{"formula": "PdGe4", "sg": "Ccce", "xc": "GGA-PBEsol", "remark": "doubtful", "density of states within about 0.2 eV of the Fermi level [states/eV per atom]": 0.325}
{"formula": "tetragonal W4Al", "sg": "I4/m", "xc": "GGA-PBEsol", "density of states within about 0.2 eV of the Fermi level [states/eV per atom]": 0.485, "shear modulus (Hill average) [GPa]": 130.4, "Young's modulus (Hill average) [GPa]": 336.5, "elastic constant C11 [GPa]": 433.5, "elastic constant C12 [GPa]": 161.6, "elastic constant C13 [GPa]": 198.7}
{"formula": "cubic GaCoFeTi", "sg": "F-43m", "xc": "WC", "density of states within about 0.2 eV of the Fermi level [states/eV per atom]": 0.189, "mean Fermi velocity [10⁵ m/s]": 2.322}
{"formula": "cubic In2Ir", "sg": "Fm-3m", "xc": "sX-LDA", "density of states within about 0.2 eV of the Fermi level [states/eV per atom]": 0.398, "mean Fermi velocity [10⁵ m/s]": 10.57}
{"formula": "trigonal Pt2Ni3Ru", "sg": "P3m1", "xc": "BLYP", "density of states within about 0.2 eV of the Fermi level [states/eV per atom]": 1.508, "spin polarisation near the Fermi level [%]": -42.92, "largest spin moment on one atom [μB]": 0.715}
{"formula": "Cu2Ge", "sg": "P-62m", "xc": "WC", "density of states within about 0.2 eV of the Fermi level [states/eV per atom]": 0.288}
{"formula": "cubic LiNiMg2", "sg": "Fm-3m", "xc": "SCAN", "density of states within about 0.2 eV of the Fermi level [states/eV per atom]": 0.457, "mean Fermi velocity [10⁵ m/s]": 6.741}
{"formula": "tetragonal Bi2SnMg", "sg": "P4/mmm", "xc": "LAK", "remark": "doubtful", "density of states within about 0.2 eV of the Fermi level [states/eV per atom]": 0.463, "mean Fermi velocity [10⁵ m/s]": 8.198}
{"formula": "tetragonal Ag2CoSc3", "sg": "P4/mmm", "case": "+0.75% (001) biaxial strain", "xc": "MS0", "density of states within about 0.2 eV of the Fermi level [states/eV per atom]": 0.599, "spin polarisation near the Fermi level [%]": 12.63, "largest spin moment on one atom [μB]": 1.350}
{"formula": "rhombohedral SnNiIrZr", "sg": "R3m", "case": "uniaxial strain ε = +2.4% along [11-20]", "xc": "HSE", "density of states within about 0.2 eV of the Fermi level [states/eV per atom]": 0.546, "mean Fermi velocity [10⁵ m/s]": 4.454}
{"formula": "tetragonal copper monoxide (CuO)", "sg": "P42/mmc", "case": "biaxially strained by +2.25% in the (110) plane, cell otherwise fixed", "xc": "optB86b-vdW", "density of states within about 0.2 eV of the Fermi level [states/eV per atom]": 0.566, "mean Fermi velocity [10⁵ m/s]": 2.923, "energy relative to the unstrained cell [meV/atom]": 11.67, "mean in-plane stress, positive in tension [GPa]": 7.763}
{"formula": "tetragonal AlNi6Te2", "sg": "I4mm", "case": "uniaxial strain ε = +3% along [001]", "xc": "r²SCAN", "density of states within about 0.2 eV of the Fermi level [states/eV per atom]": 0.565, "energy relative to the unstrained cell [meV/atom]": 2.709, "uniaxial stress, positive in tension [GPa]": 2.203}
{"formula": "cubic lanthanum iron oxide (LaFeO3)", "sg": "Pm-3m", "case": "lattice parameters set to LaAlO3 values", "experimental value": "unstrained LaFeO3 (orthorhombic perovskite, Pnma): ordered moment 4.6 μB (for Fe)", "xc": "r²SCAN", "density of states within about 0.2 eV of the Fermi level [states/eV per atom]": 0.342, "spin polarisation near the Fermi level [%]": -45.66, "largest spin moment on one atom [μB]": 3.177}
{"formula": "Ba2IrPdIn4", "sg": "Amm2", "xc": "r²SCAN", "density of states within about 0.2 eV of the Fermi level [states/eV per atom]": 0.430}
{"formula": "hexagonal GaZnHf", "sg": "P63/mmc", "xc": "GGA-PBEsol", "density of states within about 0.2 eV of the Fermi level [states/eV per atom]": 0.353, "shear modulus (Hill average) [GPa]": 85.63, "Young's modulus (Hill average) [GPa]": 210.4, "elastic constant C11 [GPa]": 240.9, "elastic constant C12 [GPa]": 66.15, "elastic constant C13 [GPa]": 89.81}
{"formula": "tetragonal Pb2Ag2Sr", "sg": "P4/nmm", "case": "lattice parameters set to SrAg2Sn2 values", "xc": "HSEsol", "remark": "doubtful", "density of states within about 0.2 eV of the Fermi level [states/eV per atom]": 0.432}
{"formula": "Tl4Bi3Sb", "sg": "I4/mmm", "xc": "r²SCAN", "density of states within about 0.2 eV of the Fermi level [states/eV per atom]": 0.429}
{"formula": "monoclinic ZnAgCu3", "sg": "C2/c", "xc": "r²SCAN", "density of states within about 0.2 eV of the Fermi level [states/eV per atom]": 0.267}
{"formula": "tetragonal Ga2Cu2Y", "sg": "P4/nmm", "xc": "GGA-PBEsol", "remark": "doubtful", "density of states within about 0.2 eV of the Fermi level [states/eV per atom]": 0.512}
{"formula": "hexagonal molybdenum mononitride (MoN)", "sg": "P63/mmc", "case": "uniaxial strain ε = +0.8% along [1-100]", "xc": "HSE", "density of states within about 0.2 eV of the Fermi level [states/eV per atom]": 0.278, "energy relative to the unstrained cell [meV/atom]": 1.160, "uniaxial stress, positive in tension [GPa]": 4.735}
{"formula": "tetragonal Mo5NbTa4", "sg": "P4/mmm", "xc": "TPSS", "density of states within about 0.2 eV of the Fermi level [states/eV per atom]": 0.667}
{"formula": "tetragonal AlInAsSb", "sg": "P4/mmm", "case": "lattice parameters set to InGaAsSb values", "xc": "GGA-PBEsol", "density of states within about 0.2 eV of the Fermi level [states/eV per atom]": 0.565, "mean Fermi velocity [10⁵ m/s]": 7.230}
{"formula": "Ni2AuSn", "sg": "Ama2", "case": "at 4 GPa", "xc": "DFT-LDA", "density of states within about 0.2 eV of the Fermi level [states/eV per atom]": 0.654}
{"formula": "cubic Rh3Cr", "sg": "Pm-3m", "case": "uniaxial strain ε = +3.6% along [111]", "xc": "r²SCAN+SOC", "density of states within about 0.2 eV of the Fermi level [states/eV per atom]": 1.038, "largest spin moment on one atom [μB]": 2.987, "largest orbital moment on one atom, in size [μB]": 0.039}
{"formula": "rhombohedral VBSe", "sg": "R-3m", "xc": "r²SCAN+rVV10", "density of states within about 0.2 eV of the Fermi level [states/eV per atom]": 0.324}
{"formula": "orthorhombic hafnium digermanide (HfGe2)", "sg": "Cmcm", "case": "+2% strain along [001], no Poisson relaxation", "xc": "r²SCAN", "density of states within about 0.2 eV of the Fermi level [states/eV per atom]": 0.278, "energy relative to the unstrained cell [meV/atom]": 5.056, "uniaxial stress, positive in tension [GPa]": 4.549}
{"formula": "monoclinic B4N2PBi", "sg": "Cm", "xc": "r²SCAN", "density of states within about 0.2 eV of the Fermi level [states/eV per atom]": 0.246}
{"formula": "tetragonal Ni4Co3", "sg": "I4/mmm", "case": "at a pressure of 4 GPa", "xc": "GGA-PBEsol", "density of states within about 0.2 eV of the Fermi level [states/eV per atom]": 1.067, "spin polarisation near the Fermi level [%]": -71.34, "largest spin moment on one atom [μB]": 1.640}
{"formula": "CuSn", "sg": "I4/mmm", "xc": "r²SCAN", "density of states within about 0.2 eV of the Fermi level [states/eV per atom]": 0.332, "mean Fermi velocity [10⁵ m/s]": 10.74}
{"formula": "hexagonal NiCu3", "sg": "P63/mmc", "case": "lattice parameters set to Cu3Al values", "xc": "r²SCAN", "density of states within about 0.2 eV of the Fermi level [states/eV per atom]": 0.493}
{"formula": "orthorhombic NbTa2Ti3Ge4", "sg": "Amm2", "xc": "TPSS", "density of states within about 0.2 eV of the Fermi level [states/eV per atom]": 0.354}
{"formula": "orthorhombic GaAg7", "sg": "Fmmm", "xc": "DFT-LDA", "density of states within about 0.2 eV of the Fermi level [states/eV per atom]": 0.283}